First-principles data

Co1 Sn1 (Pm-3m, No. 221) (cell parameters taken from CoAl) was studied in PBEsol+DMFT, where its largest lasting magnetic moment of any d shell in the paramagnetic regime equals 0.129 μ_B, its maximum equal-time d-shell moment equals 1.208 μ_B and its quasiparticle mass renormalisation equals 1.283.
NiGe2 (C2/m) (-1.5% uniaxial strain along [100]) was studied in r2SCAN, where its N(E) within ~0.2 eV of EF equals 0.313 states/eV per atom, its strain energy equals 1.520 meV per atom and its tension-positive uniaxial stress equals -2.091 GPa.
Hf2SnS5Te (P3m1) (+3% biaxial strain in the (0001) plane) was studied in r2SCAN (remark: doubtful: the average over energy may be far from the value at the Fermi level itself, and can even change the other way), where its N(E) within ~0.2 eV of EF equals 0.068 states/eV per atom.
C12 Cl8 N4 Se2 (C2/m, No. 12) was studied in HSE06+D3(BJ), where its volume equals 17.3 Å^3/atom.
Within r2SCAN, Fe7 Rh1 (Fm-3m, No. 225) is found to have a ρ of 8.172 g/cm3, an average nearest-neighbor distance of 2.608 Å, a lattice parameter along the a axis of 7.377 Å and an average Fe-site bond length (12 nearest neighbors) of 2.608 Å.
CuInGe2O6 (R3) was studied in MACE-MPA-0 (machine-learned potential) (remark: without LO-TO splitting), where its ω_max(Γ) equals 603 1/cm.
Be1 Mg1 P4 Si2 (I-4, No. 82) was studied in PBEsol, where its Debye temperature from elastic wave velocities equals 549.9 K.
Within LDA, Pt1 Te4 V1 (P2/m, No. 10) is found to have a calculated band gap of 0.00 eV.
Ga2 Ge1 Si1 Y3 (Cm, No. 8) was studied in HSE06, where its formation enthalpy equals -0.82 eV atom⁻¹.
C5H5FBrN (P21/m, No. 11) (at 3 GPa) was studied in rVV10, where its volume equals 10.2 Å^3/atom.
C1 Fe2 (I4/mcm, No. 140) was studied in PBEsol+SOC, where its N(E) within ~0.2 eV of EF equals 0.917 states/eV per atom, its maximum local spin moment equals 1.635 μ_B and its largest absolute orbital contribution to an atom's magnetic moment equals 0.026 μ_B.
TaW2Sn (Ama2) was studied in AM05 (remark: doubtful: it includes the strain energy of another functional's geometry), where its formation enthalpy equals 0.12 eV atom⁻¹.
Within PBEsol, F6 Fe1 Rb1 (R-3m, No. 166) (collinear up-up-down state) is found to have an average nearest-neighbor distance of 1.911 Å.
Within r²SCAN+rVV10, C2 Cr3 Mo1 Nb1 (Cm, No. 8) (under uniaxial strain of +2% in the [001] direction) is found to have a volume of 10.7 Å^3/atom.
O3 W1 (Pbcn, No. 60) (at 8 GPa) was studied in PBEsol, where its volume equals 12.1 Å^3/atom. Experiment gives O3 W1 (P21/c) at ambient pressure a volume of 13.22 Å³/atom (diffraction).
Co5 Fe1 Ge3 (P63/mcm, No. 193) was studied in PBEsol+DMFT, where its largest lasting magnetic moment of any d shell in the paramagnetic regime equals 2.276 μ_B, its maximum equal-time d-shell moment equals 2.543 μ_B and its quasiparticle mass renormalisation equals 2.000.
O8 Ti2 V1 W1 (P2/m, No. 10) was studied in CHGNet 0.3.0 (machine-learned potential) (remark: without LO-TO splitting), where its ω_max(Γ) equals 663 1/cm.
Pt1 Ru2 Zr3 (P4/mmm, No. 123) was studied in r²SCAN-L, where its volume equals 18.0 Å^3/atom.
rutile VO2 (under uniaxial strain of -0.75% in the [110] direction) was studied in HSE06, where its net spin moment equals 0.33 Bohr magnetons per atom.
Within PET-OMat-S (machine-learned potential), Ba3CaS4 (P4/mmm) (on the lattice of Ba3CaSe4) is found to have a Hill shear modulus of 19.71 GPa, a modulus of elasticity (Hill average) of 46.92 GPa, an elastic stiffness c11 of 52.65 GPa, an elastic stiffness c12 of 12.10 GPa, an elastic stiffness c13 of 12.55 GPa and an elastic stiffness c33 of 47.44 GPa.
Within r2SCAN, Hf2 In1 V1 (P4/mmm, No. 123) (+0.5% (001) biaxial strain) is found to have an out-of-plane strain normal to (001) of -0.729 %.
Within PET-OMat-S+D3(BJ) (machine-learned potential), Al1 Cl6 Sb1 (C2/m, No. 12) is found to have a volume of 29.9 Å^3/atom.
Within HSE06, Cs2 O7 U2 (C2/m, No. 12) is found to have a calculated band gap of 3.54 eV.
CsAuZnSe2 (Cmme) was studied in GW (G0W0 from r²SCAN), where its calculated Eg (direct) equals 3.082 eV.
NaCl-type SnS (at 1.5 GPa) was studied in r2SCAN, where its volume equals 23.9 Å^3/atom. Measurements on SnS (Fm-3m) at ambient pressure find a volume of 24.39 Å³/atom (diffraction).
In3 Pd2 (P-3m1, No. 164) (+2.4% (0001) biaxial strain) was studied in TASK, where its reflectivity at 589 nm equals 58.89 %, its n at 589 nm equals 3.235, its extinction coefficient at 589 nm equals 3.680, its n at 193 nm equals 1.184 and its extinction coefficient at 193 nm equals 1.871.
Within SevenNet-0 (machine-learned potential), F6 Ge1 Zn1 (P-31c, No. 163) is found to have a Hill shear modulus of 28.91 GPa, a modulus of elasticity (Hill average) of 69.19 GPa, an elastic stiffness c11 of 64.15 GPa, an elastic stiffness c12 of 14.01 GPa, an elastic stiffness c13 of 23.54 GPa and an elastic stiffness c33 of 104.3 GPa.
Within r2SCAN, Mn1 Ti1 Zr6 (P-6m2, No. 187) is found to have a net spin moment of 0.54 Bohr magnetons per atom.
ordered Sc0.5In0.25Ga0.25N (Pm, No. 6) was studied in PET-OMat-S (machine-learned potential), where its volume equals 14.3 Å^3/atom.
CH6BF4N3 (R3m, No. 160) (at 2 GPa) was studied in r2SCAN, where its calculated band gap equals 6.25 eV. As measured, CH6BF4N3 (R3m) at ambient pressure has an optical gap of 6.42 eV (UV transmission cut-off edge).
C2H8ClN5O (P-1, No. 2) was studied in r²SCAN+D3(BJ), where its lattice parameter along the a axis equals 6.102 Å, its b lattice parameter equals 6.136 Å, its c lattice constant equals 8.744 Å, its ρ equals 1.602 g/cm3, its average nearest-neighbor distance equals 1.140 Å and its shortest N–neighbor distance in the first coordination shell equals 1.019 Å.
Within LDA+U, F5 K2 Na1 O1 Zr1 (I4mm, No. 107) is found to have a calculated Eg (direct) of 4.831 eV.